Compound  Symmetry  System  expt.  Method  Mean atomic volume [A^3/atom]
AgAlO2  P63/mmc  +1% biaxial strain in the (0001) plane  unstrained AgAlO2 (P63/mmc): volume = 11.09 Å³/atom (diffraction)  OFR2  11.1